Simulation summary

With MACE-MPA-0 (machine-learned potential), we obtain for Fe13Mn3 intermetallic [P4/mmm] a mean atomic volume of 11.5 Å³/atom.

Calculations on In4P2AsSb [I-42m] with GFN1-xTB (tight binding) yield a mean atomic volume of 28.7 Å³/atom.

With LAK, we obtain for Zn5S3SeTe [Imm2] (-1% biaxial strain in the (001) plane) a mean atomic volume of 22.6 Å³/atom.

Calculations on the indium gallium antimonide InGaSb2 [P3m1] with r2SCAN yield a mean atomic volume of 32.1 Å³/atom.

Calculations on C14 Laves phase NbFe2 [P63/mmc] with PBEsol (remark: doubtful) yield a mean atomic volume of 12.4 Å³/atom.

With LDA, we obtain for the hafnium titanium nitride HfTiN2 [P4/mmm] a mean atomic volume of 10.2 Å³/atom.

With SevenNet-l3i5+D3(BJ) (machine-learned potential), we obtain for Cd3HgSe2Te2 [P3m1] a mean atomic volume of 31.8 Å³/atom.

Calculations on Te3O4 [Pmmm] (at 8 GPa) with PBE+D3 yield a mean atomic volume of 19.7 Å³/atom.

In the lab, BN (F-43m) shows a volume of 5.91 Å³/atom (diffraction). Calculations on w-boron nitride [P63mc] with PET-OMAD-S+D3(BJ) (machine-learned potential) yield a mean atomic volume of 5.8 Å³/atom.

Experimentally, unstrained SiO2 (P3221) has a volume of 12.56 Å³/atom (298 K, diffraction). With PET-OMat-S (machine-learned potential), we obtain for alpha-quartz silica (+1% (0001) biaxial strain) a mean atomic volume of 13.5 Å³/atom.

With GFN1-xTB (tight binding), we obtain for In2PAs [P-4m2] a mean atomic volume of 27.2 Å³/atom.

With SevenNet-0 (machine-learned potential), we obtain for the magnesium zinc oxide MgZnO2 [Cmmm] (Cmmm starting geometry, form 1) a mean atomic volume of 12.9 Å³/atom.

With LAK, we obtain for CsK intermetallic [Pm-3m] (-2% (001) biaxial strain) a mean atomic volume of 94.0 Å³/atom.

Calculations on the thallium indium sulfide TlInS3 [R3m] (+1% (0001) biaxial strain) with PBE+D3(BJ) yield a mean atomic volume of 22.7 Å³/atom.

In experiments on BAs (F-43m), the volume is 13.63 Å³/atom (diffraction). Calculations on wurtzite boron arsenide with GFN1-xTB (tight binding) yield a mean atomic volume of 13.1 Å³/atom.

Experimentally, SnO2 (P42/mnm) at ambient pressure has a volume of 11.92 Å³/atom (diffraction). Calculations on tetragonal rutile tin dioxide (4 GPa) with PET-OMat-S (machine-learned potential) yield a mean atomic volume of 12.3 Å³/atom.

Calculations on WMoCo6 intermetallic [P-6m2] (+0.5% (0001) biaxial strain) with PBEsol yield a mean atomic volume of 11.2 Å³/atom.

When unstrained Cu2PbO2 (C2/c) is measured, the volume is 15.08 Å³/atom (diffraction). With PBE, we obtain for Cu2PbO2 [C2/c] (-0.75% biaxial strain in the (010) plane) a mean atomic volume of 15.7 Å³/atom.

With LDA, we obtain for CaZrSb2 [R-3m] a mean atomic volume of 26.2 Å³/atom.

With PBEsol, we obtain for kesterite silver zinc tin sulfide a mean atomic volume of 22.3 Å³/atom.

Calculations on SrCaTi2O6 [I-42m] (-1.2% biaxial strain in the (001) plane) with PBEsol yield a mean atomic volume of 11.2 Å³/atom.

With MACE-MPA-0 (machine-learned potential), we obtain for tantalum dioxybromide [P4/mmm] a mean atomic volume of 20.1 Å³/atom.

With r²SCAN+rVV10, we obtain for PbSnSSe [Amm2] a mean atomic volume of 26.3 Å³/atom.

With rev-vdW-DF2, we obtain for NbSn2S3Se3 [P3m1] a mean atomic volume of 23.3 Å³/atom.

Calculations on Co3Fe intermetallic [P-6m2] with PBE yield a mean atomic volume of 11.1 Å³/atom.

Calculations on Co2Ni2SiGe [P3m1] with PBEsol yield a mean atomic volume of 10.8 Å³/atom.

Experimentally, unstrained Ni3Fe (Pm-3m) has a volume of 11.14 Å³/atom (diffraction). Calculations on Ni3Fe [R-3m] (-1% biaxial strain in the (0001) plane) with PBEsol yield a mean atomic volume of 10.4 Å³/atom.

Calculations on the rubidium calcium hafnium selenide Rb2CaHfSe4 [C2/m] (uniaxial strain ε = +3.6% along [100]) with PBE yield a mean atomic volume of 30.4 Å³/atom.

Calculations on AlB2N3 [Fmm2] with rVV10 yield a mean atomic volume of 10.5 Å³/atom.

With PET-OMat-S (machine-learned potential), we obtain for Sr2NbTiO6 [P4/mmm] (at 12 GPa) a mean atomic volume of 12.2 Å³/atom.

Calculations on the cadmium manganese telluride CdMnTe2 [R3m] with PBE (remark: not the ground state) yield a mean atomic volume of 33.8 Å³/atom.

Calculations on BiRuO3 [R3c] (+1.5% uniaxial strain along [0001]) with SevenNet-l3i5 (machine-learned potential) yield a mean atomic volume of 12.9 Å³/atom.